Task: estimate the PBE result for MnV₂O₆ (C2/m, monoclinic) (at 16 GPa).
Answer: largest spin moment on one atom 3.986 μB

Q: What does PBE+U give for Gd₅Ru₃Al₂ (I2₁3, cubic)?
A: The largest spin moment on one atom is 6.950 μB.

Task: estimate the PBE result for LaNdO₃ (P3m1, trigonal).
Answer: largest spin moment on one atom 2.799 μB

Task: estimate the PBEsol+U result for CuCrS₂ (R3m, rhombohedral) (+3% biaxial strain in the (0001) plane, other dimensions held).
Answer: largest spin moment on one atom 3.205 μB
As measured, unstrained CuCrS2 (R3m) has an ordered moment of 2.37 μB (for Cr, by neutron diffraction).

Task: estimate the PBE+U result for Na₃CuV₃O₈ (P1̄, triclinic).
Answer: largest spin moment on one atom 1.860 μB

Q: What does HSE06 give for HgMnTe₂ (P4̄m2, tetragonal) (remark: not the ground state)?
A: The largest spin moment on one atom is 4.490 μB.

Q: What does PW91 give for LaScMn2O6 (P-3m1)?
A: The largest spin moment on one atom is 3.333 μB.

Q: What does r²SCAN give for Ni₂AsP₂O₁₀ (P2₁/m, monoclinic)?
A: The largest spin moment on one atom is 1.830 μB.

Q: What does vdW-DF-cx give for Mn2P2S3Se3 (R3) (+2% biaxial strain in the (0001) plane)?
A: The largest spin moment on one atom is 4.261 μB.
In the lab, unstrained MnPS1.5Se1.5 (alloy, layered rhombohedral, MnPSe3 type, R-3) shows an ordered moment of 4.37 μB (for Mn, 15 K, neutron magnetic PDF).

Q: What does PBEsol give for MnGa₂S₄ (I4̄, tetragonal)?
A: The largest spin moment on one atom is 4.045 μB.

Task: estimate the PBE result for Mn₃TeO₆ (R3̄, rhombohedral) (remark: not the ground state).
Answer: largest spin moment on one atom 4.461 μB

Q: What does r²SCAN give for CsMnAs₃O₉ (R3, rhombohedral)?
A: The largest spin moment on one atom is 4.540 μB.

Q: What does PBEsol give for AuMn (Pm3̄m, cubic) (on the lattice of VMn)?
A: The largest spin moment on one atom is 2.878 μB, the Drude plasma energy (mean over directions) is 6.947 eV and the resistivity times mean free path, ρλ (mean over directions) is 4.952 10⁻¹⁶ Ω m².
As measured, unstrained AuMn (distorted CsCl type, P4/mmm) has an ordered moment of 3.5 μB (for Mn).

Task: estimate the r²SCAN result for Eu2ZnSe3 (I4/mmm).
Answer: largest spin moment on one atom 6.429 μB

Q: What does vdW-DF-C09 give for LiCo₃O₆ (C2/m, monoclinic) (+2% biaxial strain in the (001) plane, other dimensions held)?
A: The largest spin moment on one atom is 0.540 μB, the energy relative to the unstrained cell is 9.850 meV/atom and the mean in-plane stress, positive in tension is 7.883 GPa.

Q: What does rVV10 give for CuF₂ (Pbca, orthorhombic) (+1% uniaxial strain along [100], other dimensions held)?
A: The largest spin moment on one atom is 0.640 μB, the energy relative to the unstrained cell is 0.436 meV/atom and the uniaxial stress, positive in tension is 1.089 GPa.
In experiments on unstrained CuF2 (monoclinic distorted rutile, P21/c), the ordered moment is 0.75 μB (for Cu, neutron powder diffraction).